Bi2TaNbO8 (P2/c, monoclinic) | SevenNet-l3i5+D3(BJ) (machine-learned potential) (remark: without LO-TO splitting) | highest-frequency Γ mode without LO–TO splitting: 870 cm-1
C28H22O2S4 (P2_1/c, monoclinic), at a pressure of 1 GPa | r2SCAN+D3(BJ) (remark: without LO-TO splitting) | highest-frequency Γ mode without LO–TO splitting: 3249 cm-1
TaW2Mo13 (P4/mmm) | PET-MAD-S 1.6 (machine-learned potential) (remark: without LO-TO splitting) | highest-frequency Γ mode without LO–TO splitting: 228 cm-1
Co4Pt5In (P4/mmm, tetragonal) | PET-OMat-S (machine-learned potential) (remark: without LO-TO splitting) | highest-frequency Γ mode without LO–TO splitting: 230 cm-1
rock-salt InP (Fm-3m) | SevenNet-0 (machine-learned potential) (remark: without LO-TO splitting) | highest-frequency Γ mode without LO–TO splitting: 98 cm-1; vs measured: InP (zinc blende (B3), F-43m): highest zone-centre phonon = 306.9 cm⁻¹ (confocal micro-Raman)
Na8SF6 (R-3, rhombohedral) | PET-MAD-S 1.6+D3(BJ) (machine-learned potential) (remark: without LO-TO splitting) | highest-frequency Γ mode without LO–TO splitting: 348 cm-1
In6GaSb7 (R3, rhombohedral) | r2SCAN (remark: without LO-TO splitting) | highest-frequency Γ mode without LO–TO splitting: 198 cm-1
Pb2CdO2I2 (C2/m, monoclinic) | rVV10 (remark: without LO-TO splitting) | highest-frequency Γ mode without LO–TO splitting: 414 cm-1
Hg2GaBi5 (Cm, monoclinic) | PET-OMat-S (machine-learned potential) (remark: without LO-TO splitting) | highest-frequency Γ mode without LO–TO splitting: 133 cm-1
La2Pt2In (P4/mbm, tetragonal) | SevenNet-0 (machine-learned potential) (remark: without LO-TO splitting) | highest-frequency Γ mode without LO–TO splitting: 134 cm-1
CsVCl6 (F-43m, cubic) | HISS (remark: without LO-TO splitting) | highest-frequency Γ mode without LO–TO splitting: 369 cm-1
Ge3Bi6SbAs2 (C2/m) | PET-MAD-S 1.6 (machine-learned potential) (remark: without LO-TO splitting) | highest-frequency Γ mode without LO–TO splitting: 155 cm-1
Pt3Rh2CuAl6 (Cmmm, orthorhombic) | PET-OMat-S (machine-learned potential) (remark: without LO-TO splitting) | highest-frequency Γ mode without LO–TO splitting: 364 cm-1
ZrNi7 (P-6m2, hexagonal) | PBEsol (remark: without LO-TO splitting) | highest-frequency Γ mode without LO–TO splitting: 278 cm-1
Cu4Ba2SrCaBi4 (C2/m, monoclinic) | SevenNet-0 (machine-learned potential) (remark: without LO-TO splitting) | highest-frequency Γ mode without LO–TO splitting: 145 cm-1
BaCuZnGe2 (I-4m2, tetragonal) | HSE06 (remark: without LO-TO splitting) | highest-frequency Γ mode without LO–TO splitting: 191 cm-1
C14H12F4Br2N2 (P21/c) | rVV10 (remark: without LO-TO splitting) | highest-frequency Γ mode without LO–TO splitting: 3065 cm-1
Ti3Mo (Cmcm) | EAM (force field) (remark: without LO-TO splitting) | highest-frequency Γ mode without LO–TO splitting: 307 cm-1
Ga2Al2B3Sb7 (R3m, rhombohedral) | MACE-MPA-0 (machine-learned potential) (remark: without LO-TO splitting) | highest-frequency Γ mode without LO–TO splitting: 524 cm-1
InVF6 (Fm-3m, cubic) | PET-OMat-S (machine-learned potential) (remark: without LO-TO splitting) | highest-frequency Γ mode without LO–TO splitting: 632 cm-1
La3CuN3 (P4/mmm) | HSE06 (remark: without LO-TO splitting) | highest-frequency Γ mode without LO–TO splitting: 598 cm-1
Ba6CaAu (I4/mmm) | PET-MAD-S 1.6 (machine-learned potential) (remark: without LO-TO splitting) | highest-frequency Γ mode without LO–TO splitting: 144 cm-1
V2Al (Cmcm, orthorhombic) | PET-OMat-S (machine-learned potential) (remark: without LO-TO splitting) | highest-frequency Γ mode without LO–TO splitting: 377 cm-1
Pb2UP2O10 (C2/m, monoclinic) | PBEsol (remark: without LO-TO splitting) | highest-frequency Γ mode without LO–TO splitting: 1069 cm-1